Computed values

monoclinic S6TaV (Pm) / r2SCAN / net spin moment: 0.00 μB per atom
triclinic BIn (P-1) / r2SCAN / average volume per atom: 17.5 Å³ per atom
triclinic SiSn5 (P1) / r2SCAN / average volume per atom: 32.7 Å³ per atom
Mn2Al9 (P21/c) / r2SCAN / mass density: 3.60 g/cm^3 / energy above the convex hull of competing phases: 40 meV/atom / atomisation energy per atom: 3.65 eV per atom / total density of states (TDOS) at EF: 0.25 per eV per atom
monoclinic AsHfLaO6 (Pc) / r2SCAN+rVV10 / ΔHf: -3.02 eV per atom
hexagonal barium carbonate (P-62m) / r2SCAN / average volume per atom: 16.6 Å³ per atom [expt.: BaCO3 (Pnma): volume 15.23 Å³/atom (diffraction)]
monoclinic Li3Mn2N6YZr2(30-1) surface (Pc) / r2SCAN (remark: may be polar) / surface energy σ: 1.09 J/m2
monoclinic C4I5K4Pt2Rb5 (C2/m) / rev-vdW-DF2 / mass density: 3.71 g/cm^3 / energy above the convex hull of competing phases: 32 meV/atom